First-principles data

Within PBE+U, V2NiO3F3 (Pc) is found to have a largest atomic spin magnetic moment of 1.930 Bohr magnetons.
CuSe2O5 (C2/c) (-1.5% biaxial strain in the (010) plane) was studied in LDA+U (remark: not the ground state), where its largest atomic spin magnetic moment equals 0.000 Bohr magnetons. In experiments on CuSe2O5 (C2/c), the ordered moment is 0.52 μB (for Cu, at 6 K, by neutron diffraction, on a single crystal).
LaBiFe2O6 (R3) (+2% biaxial strain in the (0001) plane) was studied in RPBE, where its largest atomic spin magnetic moment equals 3.748 Bohr magnetons.
Within rVV10+U, TiVO<sub>4</sub> (No. 31) is found to have a largest atomic spin magnetic moment of 0.770 Bohr magnetons.
Within PBE+U, ZnCrF<sub>5</sub> (No. 15) is found to have a largest atomic spin magnetic moment of 2.900 Bohr magnetons.
Within DFT (PBE), MgNi3O4 (R-3m) (at 3 GPa) is found to have a largest atomic spin magnetic moment of 1.348 Bohr magnetons.
Within r2SCAN+rVV10, CdCl2-type cobalt chloride (uniaxial strain ∥ [11-20]: -1.6%) is found to have a largest atomic spin magnetic moment of 2.613 Bohr magnetons. Experiment gives unstrained CoCl2 (R-3m) an ordered moment of 3 μB (for Co, by neutron diffraction).
Ni4TiPbO8 (F-43m) (on the lattice of Ni4TiGeO8) was studied in DFT (LDA), where its largest atomic spin magnetic moment equals 1.349 Bohr magnetons.
Within DFT (PBE), Sc<sub>2</sub>Mn<sub>12</sub>GaGe<sub>11</sub> (No. 187) is found to have a largest atomic spin magnetic moment of 2.080 Bohr magnetons.
Within DFT (r2SCAN), Sr2Mn3CuO6 (Fmmm) is found to have a largest atomic spin magnetic moment of 3.190 Bohr magnetons.
Within DFT (PBEsol), chromium vanadate-III is found to have a largest atomic spin magnetic moment of 2.707 Bohr magnetons. Measurements on it find an ordered moment of 2.1 μB (for Cr, 4.2 K).
Within DFT (PBE), an atomically thin sheet of Li<sub>3</sub>Ga<sub>2</sub>FeS<sub>6</sub> (remark: not the ground state) is found to have a largest atomic spin magnetic moment of 3.416 Bohr magnetons.